DFT results

* Na2PrAsSeS3 (P21): HSE06 hybrid DFT (remark: 4f levels left out) calculated band gap E<sub>g</sub> 2.0 eV
* orthorhombic VWN<sub>2</sub> (Pbcm, no. 57): r2SCAN meta-GGA mass per unit volume 11.11 g/cm^3, formation energy with respect to competing phases 120 meV atom⁻¹, energy of cohesion 6.35 eV atom⁻¹
* rhombohedral Li<sub>2</sub>PtAg<sub>2</sub> (R-3m, no. 166): rev-vdW-DF2 mass per unit volume 9.24 g/cm^3, formation energy with respect to competing phases 45 meV atom⁻¹, N(E<sub>F</sub>) 0.29 per eV per atom
* monoclinic LuB<sub>3</sub>O<sub>6</sub> (Cc, no. 9): HSE06 hybrid DFT calculated minimum direct energy gap 7.51 eV
* monoclinic Ag<sub>2</sub>MgAl<sub>2</sub>Se<sub>5</sub> (P2<sub>1</sub>, no. 4): r2SCAN+rVV10 bulk modulus K 44 GPa
* Nb6V4O11 (P-3m1): r2SCAN+U heat of formation -2.3 eV atom⁻¹
* rhombohedral ZrTiRu<sub>3</sub>RhAlSi (R3m, no. 160), temperature: 300: r2SCAN meta-GGA (remark: without scattering by electrons) max. principal κ<sub>L</sub> (300 K, BTE, r2SCAN) 15.25 W m-1 K-1, direction-averaged phonon thermal conductivity of the isotopically pure crystal at 300 K from the Boltzmann transport equation with r2SCAN 16.16 W m-1 K-1, BTE-calculated LTC along the a axis at 300 K using r2SCAN 14.83 W m-1 K-1, b-axis κ<sub>l</sub> at T = 300 K obtained by solving the BTE with the r²SCAN functional 14.83 W m-1 K-1, lattice thermal conductivity along [001] at 300 K obtained by solving the BTE with r2SCAN force constants 15.25 W m-1 K-1
* InPbBi (P63mc), (11-20) surface: r2SCAN+rVV10 electron work function 3.9 eV
* rhombohedral KBaTiNbO<sub>6</sub> (R3m, no. 160): TASK TASK-calculated energy separation between the lowest direct gap and the fundamental gap 0.00 eV
* orthorhombic LuCuO<sub>3</sub> (Pnma, no. 62): AMSET without the carriers' screening of phonons (r2SCAN's bands fitted to HSE06's, with spin-orbit coupling) relative contribution of polar optical phonons to hole scattering in the pure crystal at 600 K 89 %, thermoelectric power factor (PF) anisotropy ratio, best/worst axis, with hole doping optimized for the best axis (AMSET, T = 600 K) 2.6, peak thermoelectric power factor (PF) for holes along the most favorable axis calculated with AMSET at 600 K 5.9 μW/(cm K²), AMSET electrical conductivity at 600 K for a hole concentration of 10¹⁹ cm⁻³ 1 S/cm, hole mobility at p = 10¹⁹ cm⁻³ and 600 K (AMSET) 1 cm² V⁻¹ s⁻¹
* orthorhombic Hf<sub>4</sub>WMoTe<sub>4</sub> (Cmmm, no. 65): r2SCAN+rVV10 net magnetization 0.0 μ_B/atom
* rhombohedral Au<sub>3</sub>SbS<sub>3</sub> (R3c, no. 161), (10-11) face: r2SCAN meta-GGA (remark: perhaps lowered by a distortion) surface energy 0.4 J/m²
* hexagonal BiTa<sub>7</sub>O<sub>19</sub> (P-6c2, no. 188): HSE06, of the electrons alone, at long wavelengths refractive index n 2.241, birefringence magnitude 0.050
* LiMoO2 (C2/m): r2SCAN+U net magnetization 0.0 μ_B/atom
* rhombohedral PdBr<sub>2</sub> (R-3, no. 148): AMSET without the carriers' screening of phonons (r2SCAN's bands fitted to HSE06's, with spin-orbit coupling) n-type carrier mobility at 600 K computed with AMSET 4 cm² V⁻¹ s⁻¹, (S²σ)_max (n-type, T = 600 K, AMSET) 5.5 μW/(cm K²), thermoelectric power from AMSET for 10¹⁹ electrons/cm³ at 600 K -549 μV/K, peak n-type ZT at 600 K with an assumed lattice thermal conductivity 0.29, AMSET electron mobility along the second-best axis at 600 K 3 cm² V⁻¹ s⁻¹, 1/τ<sub>POP</sub> (electrons, pure crystal, 600 K) 101.8 per ps
* tetragonal Y<sub>2</sub>Au<sub>6</sub>Cd (I4/mmm, no. 139), (110) face: GGA-PBEsol electron work function 4.1 eV
* tetragonal Ta<sub>4</sub>ReSi<sub>2</sub>As (I4/mcm, no. 140): GGA-PBEsol mass per unit volume 14.10 g/cm^3, formation energy with respect to competing phases 111 meV atom⁻¹, N(E<sub>F</sub>) 0.63 per eV per atom
* hexagonal NaBC (P6<sub>3</sub>/mmc, no. 194): r2SCAN meta-GGA calculated band gap E<sub>g</sub> 1.3 eV
* HfP (P-6m2): GGA-PBEsol calculated band gap E<sub>g</sub> 0.0 eV
* orthorhombic Ag<sub>2</sub>PdO<sub>2</sub> (Immm, no. 71): HSE06+D3 average volume per atom 13 A^3/atom; vs experiment: volume = 13.56 Å³/atom (diffraction)
* rhombohedral Ni<sub>2</sub>Be<sub>3</sub>Si (R3m, no. 160), (11-20) face, treated as non-magnetic: r2SCAN meta-GGA surface energy 2.0 J/m²
* cubic YZr<sub>6</sub>N<sub>8</sub> (Fm-3m, no. 225): r2SCAN, from the optical spectrum Drude plasma frequency 4.97 eV
* monoclinic ZnSi<sub>2</sub>PN<sub>5</sub> (Cm, no. 8): HSE06 hybrid DFT calculated minimum direct energy gap 4.17 eV
* cubic Sc<sub>4</sub>SbTe<sub>3</sub> (Pm-3m, no. 221): r2SCAN meta-GGA mass per unit volume 5.59 g/cm^3, formation energy with respect to competing phases 55 meV atom⁻¹, energy of cohesion 4.43 eV atom⁻¹, N(E<sub>F</sub>) 0.62 per eV per atom
* tetragonal WBO<sub>4</sub> (I4<sub>1</sub>/amd, no. 141), start: HSE06: spin-polarised G0W0@HSE06 energy of the lowest unoccupied d state relative to the CBM (G0W0 on HSE06) 0.00 eV
* hcp Co (P63/mmc), (0001) surface: r2SCAN meta-GGA electron work function 5.0 eV; vs experiment: work function = 5.1 eV (hcp, (0001) face, 300 K, photoemission)
* cubic Ca<sub>2</sub>Al<sub>3</sub>O<sub>6</sub> (I-43m, no. 217): HSEsol calculated band gap E<sub>g</sub> 1.7 eV
* orthorhombic AgCuHgZnBr<sub>6</sub> (P222<sub>1</sub>, no. 17): r2SCAN+rVV10 heat of formation -0.6 eV atom⁻¹
* Ag2BiZn2GaTe2O12 (I41/acd), (101) surface: r2SCAN meta-GGA surface energy 0.9 J/m²
* Zr5Ti3Tc (R3): r2SCAN meta-GGA shear modulus μ 21 GPa, elastic modulus (E) 60 GPa
* tetragonal LaSF (P4/nmm, no. 129): r2SCAN meta-GGA shear modulus μ 47 GPa, elastic modulus (E) 122 GPa
* monoclinic Zn<sub>2</sub>Si<sub>2</sub>As<sub>3</sub>P (C2, no. 5), (001) face: r2SCAN meta-GGA surface energy 0.9 J/m²